compound & symmetry & system & theory & theoretical smallest direct gap [eV] & measured \\
\hline
InTe & C2/m & -1.5% equibiaxial strain in (001) & r²SCAN+D3(BJ) & 0.504 & unstrained InTe (I4/mcm): band gap 0.22 eV (polycrystal, optical absorption) \\
Ge₃Si₃N₈ & Pm & +0.75% equibiaxial strain in (001) & DFT (PBEsol) & 3.252 & - \\